First-principles data

| Formula | Functional | Remark | Maximum zone-center phonon frequency (no LO-TO splitting) [1/cm] | experiment |
|---|---|---|---|---|
| chalcopyrite CuAlS2 | r2SCAN | without LO-TO splitting | 442 | highest zone-centre phonon 446 cm⁻¹ (single crystal, 300 K, Raman scattering) |